SrPbTe₂ (I4₁/amd, no. 141) | HSE06 | theoretical least direct gap: 2.02 eV | theoretical band gap with spin-orbit coupling: 1.25 eV
NaPd₂GaSe₄ (I-42d, no. 122) | HSE06 | theoretical least direct gap: 1.75 eV | density: 4.50 g/cm³
LiBiTiO₄ (P2₁/c, no. 14) | HSE06 | theoretical least direct gap: 3.94 eV
wurtzite BeTe (P63mc) | HSE06+D3 | theoretical least direct gap: 3.67 eV | theoretical band gap with spin-orbit coupling: 2.42 eV | density: 5.34 g/cm³ | energy above competing phases: 7 meV/atom [expt.: BeTe (F-43m): smallest direct gap = 4.1 eV (298 K), band gap = 2.8 eV (indirect); BeTe (zincblende, F-43m): density = 5.09 g/cm³ (calculated density)]
Zn6Ga10Ge9N26 (P3) | HSE06 | theoretical least direct gap: 2.98 eV
LiCaY₃GeS₄ (Cm, no. 8) | HSEsol | theoretical least direct gap: 0.67 eV | theoretical band gap with spin-orbit coupling: 0.54 eV | density: 3.92 g/cm³ | energy above competing phases: 71 meV/atom
GaHfSe₃ (C2/m, no. 12) | HSE06 | theoretical least direct gap: 1.21 eV | theoretical band gap with spin-orbit coupling: 1.09 eV
KCuZrS₃ (Cmcm, no. 63) | HSE06 | theoretical least direct gap: 1.54 eV | theoretical band gap with spin-orbit coupling: 1.54 eV | density: 3.69 g/cm³ | energy above competing phases: -64 meV/atom [expt.: optical gap = 1.4 eV (at an unstated temperature, by diffuse reflectance, on a powder)]